First-principles data

MVS gives Co2FeAl [Fm-3m] a density of states within about 0.2 eV of the Fermi level of 0.519 states/eV per atom, a mean Fermi velocity of 4.297 10⁵ m/s, a spin polarisation near the Fermi level of -35.65 % and a largest spin moment on one atom of 2.988 μB. In experiments on CoFe0.5Al0.5 (Pm-3m), the ordered moment is 2.68 μB (film, 10 nm, for Fe, 300 K, XMCD sum rules).